Formula  Symmetry  System  Method  Remark  Result  experiment
orthorhombic ditungsten carbide  Pbcn, #60  -  PBEsol  -  a-axis length 4.709 Å; lattice constant b 6.048 Å; c 5.183 Å  a = 4.719, b = 6.017, c = 5.181 Å (single crystal, single-crystal X-ray diffraction, on the paper's own axes)
SnPt2S2Te4  -  isolated sheet  r2SCAN  -  calculated bandgap energy 1.29 eV  -
trigonal AuCuSn2 (11-20) surface  P-3m1, #164  8.6 Å thick layer  PBE  -  surface energy σ 0.69 J/m2  -
tetragonal RuPtCoAl3  P4mm, #99  copper substituting for ruthenium (CuRu), 1 of 4 replaced  PBEsol  doubtful  total magnetic moment per cell 1.618 Bohr magnetons  -
tetragonal Ta2V  I4/mmm, #139  -  PBE  -  calculated bandgap energy 0.00 eV  -
monoclinic ordered Ga0.8Al0.2As  Cm, #8  -  vdW-DF  -  mh* (harmonic average over directions) 0.082 mₑ  -
ScZnAlO4  R3m  In substituting for Zn, under -3% of biaxial strain in the (0001) plane (on the ordered crystal's own axes), 1 in 4  HSE03  -  calculated largest spacing between adjacent energy levels near the Fermi level 3.595 eV; calculated occupied-unoccupied gap 0.000 eV  -
orthorhombic TaPt3  Pmmn, #59  zinc substituting for platinum (ZnPt) (site 2 of 2), 4.17% Zn substitution  r2SCAN  -  density of states within about 0.4 eV of the Fermi energy 0.450 states/eV per atom  -
GaAl  Cm  (010) surface, 7.4 Å film  MACE-MPA-0 (machine-learned potential)  -  surface energy σ 0.66 J/m2  -
monoclinic ordered MoS0.75Se0.5Te0.75  Cm, #8  neutral molybdenum vacancy defect (VMo) (next to 2 S, 2 Se and 2 Te), supercell of 24 atoms  HSE06  -  calculated occupied-unoccupied gap 0.180 eV  -
CuAl3  C2/m  (010) surface, 4.2 Å film  PBE  -  calculated bandgap energy 0.00 eV  -
Sc2GaN3  Immm  (010) surface, 4.5 Å film  PBEsol  -  mean nearest-neighbour (NN) spacing 2.120 Å; geometric slab thickness excluding atomic radii 2.532 Å; minimum distance between any two atoms 2.087 Å  -